DFT results

Task: estimate the LDA result for CuPtMg4 (I422) (compare: mixture).
Answer: LDA equilibrium volume 17.39 A^3/atom and LDA-calculated formation enthalpy ΔHf at 0 K -0.421 eV atom⁻¹

In the lab, HfN (Fm-3m) shows a volume of 11.53 Å³/atom (diffraction) and a formation enthalpy of -369.3 kJ/mol (298 K).
Q: What does LDA give for rock-salt HfN (Fm-3m) (compare: structure)?
A: The LDA equilibrium volume is 11.15 A^3/atom and the LDA-calculated formation enthalpy ΔHf at 0 K is -2.106 eV atom⁻¹.

Task: estimate the LDA result for Ag3BiTe3 (R-3) (compare: mixture).
Answer: LDA equilibrium volume 26.17 A^3/atom and LDA-calculated formation enthalpy ΔHf at 0 K -0.046 eV atom⁻¹

Task: estimate the LDA result for Co2HgS4 (Fd-3m) (compare: mixture).
Answer: LDA equilibrium volume 16.06 A^3/atom and LDA-calculated formation enthalpy ΔHf at 0 K -0.485 eV atom⁻¹